First-principles data

Calculations on LiCuZnHfS4 (P222, No. 16) (uniaxial strain ε = -2% along [010]) with HSE06 hybrid DFT yield a volume per atom of 20.6 Å³/atom. With r2SCAN meta-GGA, we obtain for Sn3PtS7Te (R3m, No. 160) (uniaxial strain ε = +2% along [0001]) a volume per atom of 24.7 Å³/atom. Calculations on NaH6PO6 (P2_12_12_1, No. 19) (at 7.5 GPa) with r2SCAN meta-GGA yield a volume per atom of 7.8 Å³/atom. In the lab, NaH6PO6 (P212121) at ambient pressure shows a volume of 9.77 Å³/atom (diffraction). Calculations on HfZn3Ga3 (R-3m) with DFT (PBEsol) yield a volume per atom of 17.4 Å³/atom.